compound; space group; system; theory; result; experiment
Ba4Sr3O2(O2)5; No. 15; (100) slab; HSE06, as a correction to r2SCAN; "ionization energy of the lowest-energy surface (HSE06) 2.48 eV; E_vac − EC (HSE06) -1.18 eV"; -
ordered CuGa0.75Al0.25Te2; No. 115; -; DFT-HSE06; calculated Eg 0.69 eV; CuGa0.75Al0.25Te2 (alloy, I-42d): band gap = 1.34 eV (nanostructure)
MgPt3ZnB; No. 198; -; DFT-r2SCAN; "shear modulus G 44 GPa; elastic modulus 122 GPa"; -
Rb5SiO4(OH); No. 12; -; G0W0@r2SCAN; "minimum direct band gap Eg (G0W0 on r2SCAN) 5.64 eV; smallest vertical gap minus band gap by single-shot GW on r2SCAN orbitals 0.06 eV"; -